DFT results

With PBE, we obtain for SrPbCrNbO6 (F-43m) an enthalpy of formation of -2.3 eV per atom.

With r2SCAN+D3(BJ), we obtain for In8TeS3Se4 (P3m1) an enthalpy of formation of -0.6 eV per atom.

In the lab, unstrained Y6NiI10 (P-1) shows a volume of 36.06 Å³/atom (293 K, diffraction). Calculations on triclinic Y6NiI10 (P-1, No. 2) (+0.75% strain applied along the [001] axis) with PBEsol yield a volume per atom of 36 Å3/atom.

With LDA, we obtain for orthorhombic TiMoIrAg (Pmm2, No. 25) a density of 12.41 g/cm3, an average nearest-neighbour interatomic distance of 2.717 angstrom, an a of 2.781 angstrom, a lattice parameter b of 4.439 angstrom, a unit-cell parameter c of 4.813 angstrom and an average distance from the Ti site to its 12 nearest neighbors of 2.757 angstrom.

Calculations on HgBa2Ca2Cu3O8 (P4/mmm) with PBE+D3 (remark: doubtful: the average over energy may be far from the value at the Fermi level itself, and can even change the other way) yield an average DOS within approximately ±0.4 eV of the Fermi level of 0.144 states/eV per atom.

In the lab, Si3N4 (P63/m) shows a highest zone-centre phonon of 1045 cm⁻¹ (beta, ceramic, 300 K, micro-Raman). Calculations on β-Si3N4 (P63/m, No. 176) with PBEsol (remark: without LO-TO splitting) yield a highest optical phonon frequency at Γ of 1043 cm-1.

Experimentally, GaN (Fm-3m) has a bulk modulus of 208 GPa (NaCl type, bulk material, high-pressure phase, high-pressure X-ray diffraction). With r2SCAN, we obtain for rock-salt GaN a bulk modulus of 239 GPa.

With PBE, we obtain for trigonal MgCdCu2O4 (P3m1, No. 156) an average DOS within approximately ±0.4 eV of the Fermi level of 0.571 states/eV per atom, a spin polarisation of the electronic states near the Fermi level of -35.35 % and a maximum atom-resolved spin moment of 0.478 Bohr magnetons.

With PBEsol, we obtain for InAlO3 (R32) (+2% biaxial strain in the (10-10) plane) a theoretical energy band gap of 2.3 eV.

With SevenNet-0 (machine-learned potential), we obtain for rhombohedral Ru2Co2NiSi10 (R3m, No. 160) (+0.75% strain applied along the [0001] axis) an energy relative to the unstrained structure of 0.203 meV atom⁻¹ and a uniaxial normal stress (compression negative) of 0.636 GPa.

Calculations on tetragonal Mg5ZnO6 (P4/mmm, No. 123) with PBEsol yield a C33 of 292.7 GPa and a C44 of 132.4 GPa.

Measurements on CaSe (Fm-3m) find a band gap of 3.85 eV (NaCl structure, 2 K, indirect, X-Gamma). Calculations on rock-salt CaSe (Fm-3m) with PBEsol+D3(BJ) yield a theoretical energy band gap of 2.0 eV.

With HSE06@PBE, we obtain for orthorhombic Cd2HgS2Se (Imm2, No. 44) a theoretical lowest direct band-gap energy E_dir of 1.132 eV.

With EAM (force field), we obtain for TiMoCo6 (P-6m2) (remark: without LO-TO splitting) a highest optical phonon frequency at Γ of 320 cm-1.

Calculations on a sheet of WS2 with HSE06 yield a theoretical energy band gap of 2.3 eV.

Calculations on Ga3AlAs4 (Pmm2) (+3% uniaxial strain along [100]) with PBEsol yield a volume per atom of 23 Å3/atom.

Calculations on cubic ScTlGe (F-43m, No. 216) with vdW-DF-cx yield an average DOS within approximately ±0.2 eV of the Fermi level of 0.900 states/eV per atom and an average band velocity magnitude at E_F of 4.193 10⁵ m/s.

Calculations on tetragonal Nb2WMo2 (I4/mmm, No. 139) (-1.5% strain applied along the [100] axis) with PBE yield an average DOS within approximately ±0.2 eV of the Fermi level of 0.536 states/eV per atom, an energy relative to the unstrained structure of 4.020 meV atom⁻¹ and a uniaxial normal stress (compression negative) of -5.133 GPa.

Calculations on WSi3C4 (P3m1) (+2.25% biaxial strain in the (0001) plane) with PBE yield a volume per atom of 12 Å3/atom.

In experiments on WN (P-6m2), the volume is 10.23 Å³/atom (diffraction). With r2SCAN, we obtain for hexagonal WN (P63/mmc, No. 194) a volume per atom of 10 Å3/atom.

Calculations on monoclinic CsRbFe4As4 (C2/m, No. 12) (without spin polarization) with PBEsol yield a volume per atom of 20 Å3/atom.

Calculations on trigonal BiGaSe2Te (P3m1, No. 156) (at a pressure of 0.5 GPa) with r2SCAN+D3(BJ) yield an a of 4.007 angstrom, a unit-cell parameter c of 28.75 angstrom, a density of 7.030 g/cm3, an average nearest-neighbour interatomic distance of 2.795 angstrom, a shortest Ga–neighbor distance in the first coordination shell of 2.580 angstrom and a distance from Ga to its farthest first-shell neighbor of 2.888 angstrom.

With PBE0@PBE, we obtain for beta-PtI2 (applied [100]–[010] shear of +1.5%) a theoretical energy band gap of 2.4 eV.

With PBE, we obtain for orthorhombic Ni3Zn3Sn2 (Pmm2, No. 25) (+1% strain applied along the [001] axis) an a of 4.304 angstrom, a lattice parameter b of 5.701 angstrom, a unit-cell parameter c of 4.948 angstrom, a density of 8.336 g/cm3, an average nearest-neighbour interatomic distance of 2.563 angstrom and a shortest Ni–neighbor distance in the first coordination shell of 2.487 angstrom.

With PBEsol, we obtain for rhombohedral La2GaInO6 (R-3, No. 148) a theoretical energy band gap of 3.6 eV.

With r2SCAN, we obtain for Y2HfTiO7 (Cm) (at 5 GPa) (remark: doubtful) an effective mass of electrons of 2.62 m_0.

Calculations on monoclinic CoPdGe2 (P21, No. 4) (keeping the RuPdGe2 lattice) with r2SCAN yield an average DOS within approximately ±0.2 eV of the Fermi level of 0.477 states/eV per atom.

With PET-OMAD-S (machine-learned potential), we obtain for CaVAsO6 (Cm) a volume per atom of 15 Å3/atom.

Calculations on ZrSiC2 (P3m1) (+1% uniaxial strain along [1-100]) with PBE (remark: without LO-TO splitting) yield a highest optical phonon frequency at Γ of 826 cm-1.

With PBEsol, we obtain for CoNiSi2 (Pmn21) an enthalpy of formation of -0.6 eV per atom.

With r2SCAN, we obtain for cubic Pb2ZrTiO6 (Fm-3m, No. 225) (at a pressure of 7.5 GPa) a theoretical lowest direct band-gap energy E_dir of 2.914 eV.

Calculations on KBiHf2O6 (Pmm2) with PBE0@PBE yield a theoretical lowest direct band-gap energy E_dir of 5.471 eV.